Simulation summary

| Compound | Symmetry | Case | Method | Result | expt. |
|---|---|---|---|---|---|
| PtCuAl2 | P-6m2 | - | GGA-PBEsol | density 9.129 g/cm³; mean distance to the nearest neighbour 2.573 Å; lattice constant a 2.879 Å; lattice constant c 7.922 Å; mean distance from the Pt site to its 12 nearest neighbours 2.745 Å | - |
| ordered Rb0.25Li0.75I | Pm-3m | - | GGA-PBEsol | density 3.770 g/cm³; mean distance to the nearest neighbour 3.233 Å; lattice constant a 6.467 Å; mean distance from Rb to its 6 nearest neighbours 3.233 Å; mean distance from Li to its 6 nearest neighbours 3.233 Å | - |
| hcp aluminium | - | - | GGA-PBEsol | density 2.746 g/cm³; mean distance to the nearest neighbour 2.840 Å; lattice constant a 2.840 Å; lattice constant c 4.670 Å; mean distance from Al to its 12 nearest neighbours 2.847 Å | Al (Fm-3m): density = 2.7 g/cm³ (cast) |
| cubic NaO4Cl | - | - | r²SCAN | density 2.131 g/cm³; mean distance to the nearest neighbour 1.711 Å; lattice constant a 7.253 Å; mean distance from the Na site to its 12 nearest neighbours 3.031 Å | a = 7.08 Å (cubic (H0_5), high-temperature phase, stable above 308 C); NaO4Cl (phase not stated): density = 2.499 g/cm³ (orthorhombic) |
| rock-salt stannous telluride | Fm-3m | - | GGA-PBEsol | density 6.622 g/cm³; mean distance to the nearest neighbour 3.137 Å; lattice constant a 6.275 Å; mean distance from the Sn site to its 6 nearest neighbours 3.137 Å | density = 6.45 g/cm³ (298 K), a = 6.313 Å (300 K) |
| NiSi2 (nickel disilicide) | Fm-3m | -1.5% strain applied along the [001] axis | GGA-PBEsol | density 4.885 g/cm³; mean distance to the nearest neighbour 2.332 Å; shortest distance from Si to its first shell of neighbours 2.332 Å; longest distance from Si to its first shell of neighbours 2.332 Å; mean transverse strain 0.658 % | unstrained NiSi2 (C1 (CaF2 type), Fm-3m): density = 4.84 g/cm³ |
| Hf | Fm-3m | - | GGA-PBEsol | density 13.78 g/cm³; mean distance to the nearest neighbour 3.122 Å; lattice constant a 4.415 Å; shortest distance from Hf to another atom 3.122 Å | Hf (hcp (A3 type), P63/mmc): density = 13.3 g/cm³ (293 K, X-ray density) |
| PtK2 | Fm-3m | - | GGA-PBEsol | density 4.327 g/cm³; mean distance to the nearest neighbour 3.241 Å; lattice constant a 7.486 Å; mean distance from the K site to its 4 nearest neighbours 3.241 Å | - |
| YNiSb | F-43m | +2.4% biaxial strain in the (001) plane | GGA-PBEsol | density 6.991 g/cm³; mean distance to the nearest neighbour 2.750 Å; shortest distance from Ni to its first shell of neighbours 2.750 Å; longest distance from Ni to its first shell of neighbours 2.750 Å; strain normal to the (001) plane -1.018 % | - |
| LaPt5 | P6/mmm | - | GGA-PBEsol | density 16.87 g/cm³; mean distance to the nearest neighbour 2.754 Å; lattice constant a 5.379 Å; lattice constant c 4.377 Å; mean distance from the Pt site to its first shell of neighbours 2.685 Å | a = 5.393, c = 4.388 Å (diffraction) |
| delafossite silver indium oxide | - | - | GGA-PBEsol | density 7.241 g/cm³; mean distance to the nearest neighbour 2.091 Å; lattice constant a 3.279 Å; lattice constant c 18.82 Å; mean distance from the Ag site to its 2 nearest neighbours 2.062 Å | a = 3.276, c = 18.875 Å (3-layer polytype, powder X-ray diffraction) |
| GaYN2 | P-4m2 | - | GGA-PBEsol | density 5.367 g/cm³; mean distance to the nearest neighbour 2.064 Å; lattice constant a 3.457 Å; lattice constant c 4.833 Å; mean distance from the Y site to its 4 nearest neighbours 2.212 Å | - |
| Nb4Fe4Sb3As | P-43m | - | GGA-PBEsol | density 8.681 g/cm³; mean distance to the nearest neighbour 2.510 Å; lattice constant a 5.829 Å; mean distance from Sb to its 4 nearest neighbours 2.539 Å; mean distance from As to its 4 nearest neighbours 2.480 Å | - |
| In2AlNAs2 | I-4m2 | - | r²SCAN | density 5.341 g/cm³; mean distance to the nearest neighbour 2.345 Å; lattice constant a 3.962 Å; lattice constant c 16.65 Å; mean distance from the N site to its 4 nearest neighbours 2.259 Å | - |
| cubic dirubidium sulfide | - | +2.25% strain applied along the [001] axis | r²SCAN | density 2.842 g/cm³; mean distance to the nearest neighbour 3.378 Å; shortest distance from S to its first shell of neighbours 3.378 Å; longest distance from S to its first shell of neighbours 3.378 Å; mean transverse strain -0.606 % | unstrained Rb2S (Fm-3m): density = 2.913 g/cm³ |
| ZrVB2 | P4/mmm | - | GGA-PBEsol | density 5.700 g/cm³; mean distance to the nearest neighbour 2.275 Å; lattice constant a 3.238 Å; lattice constant c 4.551 Å; mean distance from the B site to its 6 nearest neighbours 2.285 Å | - |
| SiC7 | P-43m | - | GGA-PBEsol | density 3.417 g/cm³; mean distance to the nearest neighbour 1.626 Å; lattice constant a 3.792 Å; mean distance from Si to its 4 nearest neighbours 1.758 Å; mean distance from C to its 4 nearest neighbours 1.628 Å | - |
| D022 titanium trialuminide | I4/mmm | - | GGA-PBEsol | density 3.434 g/cm³; mean distance to the nearest neighbour 2.700 Å; lattice constant a 3.818 Å; lattice constant c 8.547 Å; mean distance from the Ti site to its 12 nearest neighbours 2.810 Å | density = 3.4 g/cm³, a = 3.85, c = 8.59 Å (D0_22) |
| TiAl (titanium monoaluminide) | P-6m2 | SL with (m, n) = (1, 1) | GGA-PBEsol | density 3.832 g/cm³; mean distance to the nearest neighbour 2.834 Å; lattice constant a 2.849 Å; lattice constant c 4.615 Å; mean distance from Ti to its 12 nearest neighbours 2.841 Å; mean distance from Al to its 12 nearest neighbours 2.841 Å | TiAl (P4/mmm): density = 3.91 g/cm³ |
| VGa2 | P6/mmm | - | GGA-PBEsol | density 7.462 g/cm³; mean distance to the nearest neighbour 2.537 Å; lattice constant a 4.324 Å; lattice constant c 2.617 Å; mean distance from the Ga site to its 3 nearest neighbours 2.496 Å | - |
| rock-salt strontium monoselenide | Fm-3m | ε_biax = -1.5% in the (001) plane | GGA-PBEsol | density 4.756 g/cm³; mean distance to the nearest neighbour 3.055 Å; shortest distance from Sr to its first shell of neighbours 3.055 Å; longest distance from Sr to its first shell of neighbours 3.115 Å; strain normal to the (001) plane 0.419 % | unstrained SrSe (Fm-3m): density = 4.54 g/cm³ |
| TiMo3 | P4/mmm | - | GGA-PBEsol | density 9.134 g/cm³; mean distance to the nearest neighbour 2.701 Å; lattice constant a 3.121 Å; lattice constant c 6.267 Å; mean distance from the Mo site to its 8 nearest neighbours 2.702 Å | - |
| In3AlAs4 | P-4m2 | - | GGA-PBEsol | density 5.204 g/cm³; mean distance to the nearest neighbour 2.574 Å; lattice constant a 4.234 Å; lattice constant c 11.95 Å; mean distance from the As site to its 4 nearest neighbours 2.592 Å | - |
| body-centered cubic columbium | - | - | GGA-PBEsol | density 8.835 g/cm³; mean distance to the nearest neighbour 2.831 Å; lattice constant a 3.269 Å; mean distance from the Nb site to its 8 nearest neighbours 2.831 Å | density = 8.57 g/cm³ (at STP), a = 3.307 Å (bcc, 298 K) |